compound & space group & case & theory & volume [Å^3/atom] & expt. \\
\hline
Al₃N₂Sb & P3m1, No. 156 & - & LDA & 15 & - \\
tetragonal perovskite SrRuO₃ & I4/mcm, No. 140 & uniaxial strain ε = +1.2% along [100] & SevenNet-0 (machine-learned potential) & 13 & unstrained SrRuO3 (Pnma): volume 12.08 Å³/atom (diffraction) \\
Er₃Mn₄Si₄ & Immm, No. 71 & - & GGA-PBE & 17 & - \\
Ga₂Al₂SiO₈ & C2/m, No. 12 & - & r2SCAN+D3(BJ) & 10 & - \\
Y₂ScAlO₆ & P6̄m2, No. 187 & -0.5% isotropic strain within the (0001) plane & GGA-PBE & 13 & - \\
MnGa6 & Cmcm & - & GGA-PBEsol & 15 & - \\
InAl₅N₅As & P3m1, No. 156 & - & GGA-PBEsol & 13 & - \\
Mo2CSi & R-3m & - & GGA-PBE & 13 & - \\
KPS₃ & C2/m, No. 12 & - & PET-OMat-S (machine-learned potential) & 29 & - \\
W₃Ag & P2/m, No. 10 & - & PET-OMat-S (machine-learned potential) & 16 & - \\
TlI-type AgCl & Cmcm & - & SevenNet-l3i5 (machine-learned potential) & 22 & AgCl (Fm-3m): volume 21.33 Å³/atom (diffraction) \\
MgCdGa₄O₈ & F4̄3m, No. 216 & uniaxial strain ε = +1% along [110] & GGA-PBEsol & 11 & - \\